Simulation summary

mullite-type Bi₂Ga₄O₉, point defect v_{Bi} (q = 0), Bi-rich by r²SCAN => ΔEf 6.61 eV
TiPd2Cu in Pmmn, (121) surface by r²SCAN => surface energy 1.93 J/m2
GaSe in No. 140 by r2SCAN+rVV10 => atomic volume 23.2 Å³ per atom; vs experiment: GaSe (P63/mmc): volume 24.13 Å³/atom (diffraction)
KNi2S2 in P-3m1 by r²SCAN (remark: the magnetic order is undecided) => largest local moment 0.12 μB, saturation magnetization 0.04 T, unsigned degree of spin polarisation at EF 20 %, E(lowest non-FM order) − E(FM) 0.0 meV per magnetic atom
AgZr₇O₁₆ in No. 1 by PBE0 => calculated Eg (direct) 3.10 eV, mass per unit volume 6.12 g/cm3, E_hull (compound itself excluded from the hull) 139 meV per atom
SrNb₈O₁₄ in No. 55, point defect Heᵢ by r²SCAN => E_bind (single He interstitial) -1.19 eV, ΔV on adding one He atom 3.0 Å3, ΔM_tot of the cell on adding one He atom 0.00 μB
AgMg₃Se₄ in No. 221 by r2SCAN+rVV10 => ΔEf -1.12 eV atom⁻¹
Ag₂MgGeTe₄ in No. 82 by derived from a search for surface states (r2SCAN) (remark: may differ on a face or cut of like energy; a learned potential puts a cut that couldn't be used 0.06 J/m² lower) => semilocal Eg(surface)/Eg(bulk) 80 %
kesterite Ag₂ZnSiSe₄, (110) facet by r2SCAN+rVV10 => surface energy 0.60 J/m2
Sr₃Ga₄O₉ in No. 2, (100) facet by r²SCAN => ionization energy 5.33 eV
InN in No. 216 by HSE06 => ΔEf 0.09 eV atom⁻¹; vs experiment: InN (P63mc): formation enthalpy -4.1 kcal/mol (298.15 K)
MnP-type PtGe in No. 62, (210) facet by RPBE => E_ads(H) from RPBE -0.17 eV
HfSn2O6 in Pnnm by GGA-PBEsol => mass per unit volume 7.68 g/cm3, E_hull (compound itself excluded from the hull) 21 meV per atom
Bi2GeTe4 in R-3m by r2SCAN+D4 => magnetic moment per atom 0.00 μ_B/atom
Hf7SiO16 in P1 by r2SCAN+rVV10 => magnetic moment per atom 0.00 μ_B/atom
ZnV2O6 in Pbcn by r2SCAN+rVV10 => shear modulus G 67 GPa, modulus of elasticity 178 GPa